DFT results

DFT-PBE run on zirconium disulfide (ZrS2), sheet finished: ionization potential = 6.5 eV
rev-vdW-DF2 run on 1T-PtSe2 in P-3m1, -4.5% biaxial strain in the (0001) plane, other dimensions held finished: lowest zone-center optical phonon frequency (negative if imaginary) = 171.8 cm-1
DFT-PBEsol run on CsErSe4 in P4/nbm, -0.8% uniaxial strain along [001] (remark: not the ground state) finished: mean transverse normal strain = 0.145 %
revPBE run on TiNiSi in F-43m finished: directional harmonic mean hole mass ⟨1/mh*⟩⁻¹ = 1.094 m_e
DFT (LDA) run on tungsten mononitride (WN) in Fm-3m finished: mass per unit volume = 16.70 g/cm3, mean distance to the closest neighbouring atom = 2.143 Å, lattice constant a = 4.285 Å, minimum distance from W to any other atom = 2.143 Å [experiment: a = 4.12 Å (cubic, powder X-ray diffraction); WN (hexagonal, P-6m2): density = 15940 kg/m³]
DFT-PBE run on TaNbW2Se8 in Pm finished: density of electronic states g(E) within roughly 0.4 eV on either side of the Fermi level = 0.595 states/eV per atom
PET-OMat-S+D3(BJ) (machine-learned potential) run on WSeS in P-3m1 finished: atomic volume = 19 Å³/atom
DFT-PBEsol run on SrAlGa in P-6m2 finished: mass per unit volume = 3.921 g/cm3, mean distance to the closest neighbouring atom = 2.833 Å, lattice constant a = 4.368 Å, c-axis lattice parameter = 4.724 Å, mean Ga-site bond distance (CN = 3) = 2.522 Å
EAM (force field) run on AlCu in P-6m2 (remark: doubtful: it relaxed to a cell whose proportions differ from the given one's by over 8%; without LO-TO splitting) finished: maximum zone-center phonon frequency (no LO-TO splitting) = 285 cm-1
SevenNet-l3i5 (machine-learned potential) run on Ge3C in P2/m, (001)-plane biaxial strain: +1.2% finished: energy relative to the unstrained structure = 0.362 meV per atom, average in-plane stress (tensile positive) = 0.274 GPa
DFT (LDA) run on cubic potassium cadmium fluoride in Pm-3m, under 6 GPa pressure finished: computed direct band gap = 5.453 eV
PET-MAD-S 1.6 (machine-learned potential) run on SrHfP6 in Cm (remark: without LO-TO splitting) finished: maximum zone-center phonon frequency (no LO-TO splitting) = 456 cm-1
DFT-PBEsol run on SrPbTi2O6 in P4mm finished: atomic volume = 12 Å³/atom
AM05+U run on MgZn5O6 in R3 finished: computed direct band gap = 1.682 eV
PBE+D3(BJ) run on SnGeSiN4 in Cm finished: average electron effective mass = 0.27 m_e
MACE-MPA-0 (machine-learned potential) run on ZrSiC2 in P3m1 finished: atomic volume = 13 Å³/atom
HSE06@PBE run on SrSnS3 in R3m, under 4.5 GPa pressure finished: computed band-gap energy = 0.8 eV
DFT (LDA) run on Fe2CoPd2 in I4mm finished: net magnetization = 1.6 μ_B/atom
DFT-PBEsol run on Bi2FeAlO6 in R3, +2.25% shear strain between [0001] and [11-20] finished: mean distance to the closest neighbouring atom = 1.992 Å, shortest Bi nearest-neighbour distance = 2.294 Å, maximum first-shell bond length around bismuth = 2.493 Å
DFT-PBE run on CsLiTaNbO6 in R3m finished: directional harmonic mean hole mass ⟨1/mh*⟩⁻¹ = 1.643 m_e
DFT-r2SCAN run on MoSSe, sheet, +1% biaxial strain in its plane finished: computed band-gap energy = 1.4 eV
HSE06@PBE run on InGaAl4N6 in Cm, -2.25% strain applied along the [100] axis finished: computed direct band gap = 3.687 eV
DFT-r2SCAN run on Ga5AlAs6 in R3, (0001)-plane biaxial strain: +1.2% finished: atomic volume = 23 Å³/atom
DFT-PBEsol run on Ba2ScTaO6 in P4/mmm, P4/mmm order with 67% unlike pairs finished: mass per unit volume = 7.166 g/cm3, mean distance to the closest neighbouring atom = 2.179 Å, lattice constant a = 5.817 Å, c-axis lattice parameter = 4.085 Å
HSE06@PBE run on Ga2AlN3 in I-4m2 finished: computed band-gap energy = 3.8 eV [experiment: Ga2AlN3 (alloy, P63mc): band gap = 4.09 eV (film, photoluminescence peak)]
DFT (LDA) run on cubic perovskite rubidium magnesium fluoride finished: lowest zone-center optical phonon frequency (negative if imaginary) = 159.0 cm-1, orientationally averaged electronic relative permittivity εr,∞ = 2.276, polarization-averaged long-wavelength refractive index = 1.509, Δn (ne − no) = 0.000
DFT-PBE run on KLiTaNbO6 in R3 (remark: doubtful) finished: directional harmonic mean hole mass ⟨1/mh*⟩⁻¹ = 2.053 m_e
DFT-PBE run on GeTi2O6 in C222, in the GeHf2O6 lattice finished: mean distance to the closest neighbouring atom = 1.861 Å, mean Ti-site bond distance (CN = 4) = 1.893 Å
HSE06@PBE run on W2SSeTe2 in P3m1, (0001)-plane biaxial strain: +1.5% finished: computed direct band gap = 1.330 eV
rev-vdW-DF2 run on LaTa3O9 in C2/m, +1% uniaxial strain along [010] (remark: doubtful) finished: directional harmonic mean hole mass ⟨1/mh*⟩⁻¹ = 1.587 m_e
PBE+U run on BaBi2Ni2O7 in R32 finished: atomic volume = 19 Å³/atom
GFN1-xTB (tight binding) run on fluorite-type cobalt disilicide, +2.4% strain applied along the [111] axis (remark: without LO-TO splitting) finished: maximum zone-center phonon frequency (no LO-TO splitting) = 332 cm-1